DFT results

When ilmenite NiTiO3 is calculated with DFT (PBEsol), the formation energy is -2.11 eV per atom. Experiment gives it a formation enthalpy of -2.492 eV/atom (298 K, Kubaschewski's thermochemical tables).
When the neutral point defect V_Sc in ScTi2PtN in I4/mcm, No. 140 (30-atom host supercell, chemical potentials taken from the elemental phases) is calculated with r²SCAN+SOC (remark: doubtful: it includes the strain energy of another functional's geometry), the formation energy is 4.01 eV.
We ran DFT (PBEsol) on a (100)-oriented FeAsO4 surface in Pmn21, No. 31 (slab thickness = 11.6 Å) (remark: not the ground state) and found that its surface energy is 0.56 J/m².
We ran SCAN+rVV10 on Ga substituting for Al (next to 2 Co and 6 Ru) in Ru2CoAl3 in Fmmm (1 in 12) (remark: doubtful: it includes the strain energy of another functional's geometry) and found that its substitution energy is 0.94 eV.
We ran r²SCAN+D3(BJ)+SOC on the (11-20) surface of NbRuGe in P-6m2 (8.5 Å film) and found that its density of states within about 0.2 eV of the Fermi level is 0.783 states/eV per atom.
When Tl2ZrCl4Br2 in C2/m, No. 12 is calculated with WC, the bulk modulus is 14 GPa.
When CrFeCo4 in P-1 is calculated with MEAM (force field), the transverse speed of sound in a polycrystal is 2.848 km/s and the elastic Debye temperature is 425.5 K.
When Ti3V2Al in Cmmm, No. 65 is calculated with HSEsol, the calculated band gap is 0.00 eV.
We ran DFT (r2SCAN) on MnP-type PtGe in Pnma and found that its volume is 16.4 Å³ per atom. In experiments on PtGe (Pnma), the volume is 16.14 Å³/atom (diffraction).
When Pd2Au4In5Sn3 in P1, No. 1 is calculated with DFT (PBEsol) (remark: doubtful: the cell and its end members may not have kept one structure), the energy of mixing from PdAu2Sn4 and PdAu2In4 in the C2/m structure is 2.449 meV/atom.
When a (110)-oriented Ir8In surface in I4/mmm, No. 139 (slab thickness = 11.6 Å) is calculated with r²SCAN+SOC (remark: doubtful: it includes the strain energy of another functional's geometry), the surface energy is 3.08 J/m².
We ran PET-MAD-S 1.6 (machine-learned potential) on a (001)-oriented ordered LaHf0.5Zr0.5Pt surface in Ibam, No. 72 (slab thickness = 9.3 Å) and found that its surface energy is 1.32 J/m².
We ran DFT (PBEsol) on the (100) surface of BaMgAuGa2 in Imm2 (4.5 Å film) and found that its work function is 2.66 eV.
We ran hybrid DFT (HSE06) on the neutral point defect V_Pd (4-fold site) in MgLa2Pd3As4 in P-4m2, No. 115 (40-atom host supercell, chemical potentials taken from the elemental phases) (remark: doubtful: it includes the strain energy of another functional's geometry) and found that its formation energy is 1.59 eV.
We ran rev-vdW-DF2 on a (100)-oriented Li2TlAsS4 surface in I-42m, No. 121 (slab thickness = 13.2 Å) (remark: doubtful: it includes the strain energy of another functional's geometry) and found that its surface energy is 0.39 J/m².
When a two-dimensional crystal of Pb2CdO2Cl2 in C2/m, No. 12 (1-layer-thick film) is calculated with r²SCAN+rVV10, the ionization energy is 6.23 eV.